Computed values

We ran GGA-PBE on orthorhombic TiNb2Si6 (C222, no. 21) and found that its volume is 15 Å³ per atom. When tetragonal Ta2Al3 (P4/m, no. 83) is calculated with GGA-PBEsol, the elastic stiffness c33 is 205.4 GPa and the elastic stiffness c44 is 113.8 GPa. When V2SbO5 (I41/amd) is calculated with PBE+U, the maximum spin magnetic moment on a single atom is 1.850 μ_B. When ZrCu (P4/nmm) (on the lattice of ZrAg) is calculated with r²SCAN, the DOS within ~0.2 eV of E_F is 0.616 states/eV per atom and the average band velocity magnitude at E_F is 4.360 10⁵ m/s. We ran PBE+U on tetragonal NaMnSbO4 (P4_322, no. 95) and found that its formation enthalpy is -2.0 eV/atom. When trigonal PbCdS2 (P3m1, no. 156) (pressurized to 1 GPa) is calculated with GGA-PBE, the calculated minimum direct band gap is 1.892 eV. We ran PBE+D3(BJ) on trigonal palladium thiophosphate (P-3m1, no. 164) ((0001)-plane biaxial strain: -0.5%) and found that its hole conductivity effective mass (directional harmonic mean) is 1.199 mₑ, its total energy per atom referenced to zero strain is 0.143 meV/atom and its average in-plane stress (tensile positive) is -0.144 GPa. In experiments on GaAs (F-43m), the volume is 22.59 Å³/atom (diffraction). When zinc-blende gallium arsenide (F-43m, no. 216) is calculated with PET-OMAD-S (machine-learned potential), the volume is 23 Å³ per atom. When trigonal HgCd3S2Te2 (P3m1, no. 156) is calculated with Stillinger-Weber (force field), the modulus of rigidity (Hill average) is 23.20 GPa, the E_VRH is 60.29 GPa, the elastic stiffness c11 is 79.72 GPa, the elastic stiffness c12 is 35.34 GPa, the elastic stiffness c13 is 32.66 GPa and the elastic stiffness c33 is 90.16 GPa. We ran LDA on Pt3Cd3AlAs (Pmm2) and found that its DOS within ~0.2 eV of E_F is 0.277 states/eV per atom. When monoclinic Cd3STe2 (Cm, no. 8) (pressurized to 0.5 GPa) is calculated with AM05, the calculated bandgap energy is 0.3 eV. We ran GGA-PBE on Pt5Ni3Ge2Si6 (Pm) (+1.5% uniaxial strain along [100]) and found that its lattice parameter a is 8.221 Å, its lattice constant b is 3.542 Å, its c is 8.121 Å, its ρ_calc is 10.32 g/cm^3, its average nearest-neighbor distance is 2.387 Å and its shortest center-to-vertex distance in the Ge coordination polyhedron is 2.447 Å. We ran optB88-vdW on rhombohedral ordered In0.25Al0.75As (R3m, no. 160) ((0001)-plane biaxial strain: +1.6%) and found that its hole conductivity effective mass (directional harmonic mean) is 0.161 mₑ. When a freestanding sheet of molybdenum disulphide (uniaxially strained in-plane by +0.5%, normal to a shortest lattice vector) is calculated with non-SCC DFTB+LJ (tight binding), the frequency of the lowest Γ-point optical mode (negative values denote imaginary frequencies) is 479.8 cm⁻¹. We ran GGA-PBEsol on rhombohedral ScNiO3 (R3, no. 146) (cell parameters taken from GaNiO3) (remark: doubtful: the cells may be in different spin or electronic states, so their differences needn't come from the stated change) and found that its DOS within ~0.2 eV of E_F is 0.331 states/eV per atom, its spin polarization P close to the Fermi level is 99.20 % and its maximum spin magnetic moment on a single atom is 0.848 μ_B. When trigonal CdCu2O3 (P3m1, no. 156) is calculated with PET-OMat-S (machine-learned potential), the modulus of rigidity (Hill average) is 14.93 GPa, the E_VRH is 42.86 GPa, the elastic stiffness c11 is 142.9 GPa, the elastic stiffness c12 is 95.28 GPa, the elastic stiffness c13 is 85.17 GPa and the elastic stiffness c33 is 176.0 GPa. In experiments on Si0.5Ge0.5 (diamond-type random alloy, Fd-3m), the highest zone-centre phonon is 490 cm⁻¹ (film, 300 K, Raman scattering). We ran Tersoff (force field) on 2H-Si0.5Ge0.5 ((10-10)-plane biaxial strain: +0.8%) (remark: without LO-TO splitting) and found that its top zone-centre optical mode is 444 cm⁻¹. When tetragonal K2CuCl4 (P4/mmm, no. 123) is calculated with PET-OMat-S+D3(BJ) (machine-learned potential) (remark: not the ground state), the bulk modulus is 15 GPa. When Cd2SSe (P3m1) (+2.4% biaxial strain in the (10-10) plane) is calculated with Stillinger-Weber (force field), the total energy per atom referenced to zero strain is 10.89 meV/atom and the average in-plane stress (tensile positive) is 2.696 GPa. We ran GGA-PBEsol on monoclinic AgBi2S3Br (P2_1/m, no. 11) (-1.2% [100] uniaxial strain) and found that its lattice parameter a is 7.613 Å, its lattice constant b is 3.994 Å, its c is 10.91 Å, its ρ_calc is 7.177 g/cm^3, its average nearest-neighbor distance is 2.723 Å and its shortest center-to-vertex distance in the Bi coordination polyhedron is 2.598 Å. We ran PBE+D3(BJ) on hexagonal NbMo3S8 (P-6m2, no. 187) ((0001)-plane biaxial strain: +3%) and found that its lattice parameter a is 3.280 Å, its c is 23.78 Å, its ρ_calc is 4.775 g/cm^3, its average nearest-neighbor distance is 2.437 Å, its shortest center-to-vertex distance in the Nb coordination polyhedron is 2.461 Å and its longest Nb–X distance (X = first-shell neighbor) is 2.461 Å. When HgS (Cmcm) is calculated with LDA (VWN), the DOS within ~0.2 eV of E_F is 0.363 states/eV per atom and the average band velocity magnitude at E_F is 6.705 10⁵ m/s. We ran LDA on theta-aluminum oxide (-4.5% (001) biaxial strain, out-of-plane dimension fixed) and found that its conduction-band effective mass is 0.49 mₑ. We ran PET-OMat-S (machine-learned potential) on cubic VNiSi (F-43m, no. 216) and found that its volume is 14 Å³ per atom. When orthorhombic Ta8C3N5 (Pmm2, no. 25) (Pmm2 ordering, 46% unlike pairs) is calculated with MACE-MPA-0 (machine-learned potential), the energy difference ΔE with respect to the Pmmm arrangement having 58% dissimilar-atom pairs is -20.26 meV/atom. When trigonal ZrSiC2 (P3m1, no. 156) is calculated with rSCAN, the calculated minimum direct band gap is 1.453 eV. We ran GGA-PBEsol on L12 LuAl3 (Pm-3m) (remark: doubtful) and found that its average band velocity magnitude at E_F is 7.036 10⁵ m/s. We ran rev-vdW-DF2 on monoclinic MnPTe3 (C2/m, no. 12) and found that its DOS within ~0.2 eV of E_F is 0.441 states/eV per atom and its maximum spin magnetic moment on a single atom is 2.456 μ_B. We ran GGA-PBEsol on orthorhombic nickel monosilicide (Pmmn, no. 59) (pressurized to 8 GPa) and found that its DOS within ~0.2 eV of E_F is 0.262 states/eV per atom and its average band velocity magnitude at E_F is 5.974 10⁵ m/s. When rhombohedral ordered Ga0.5Al0.5N (R-3m, no. 166) (pressurized to 12 GPa) is calculated with LDA, the volume is 8 Å³ per atom. We ran LDA on Cs2FeCdSi6N6 (Fm-3m) and found that its hole conductivity effective mass (directional harmonic mean) is 0.652 mₑ. We ran GGA-PBE on Ba2TiSnO6 (P4/mmm) (at 3 GPa) and found that its calculated minimum direct band gap is 2.100 eV.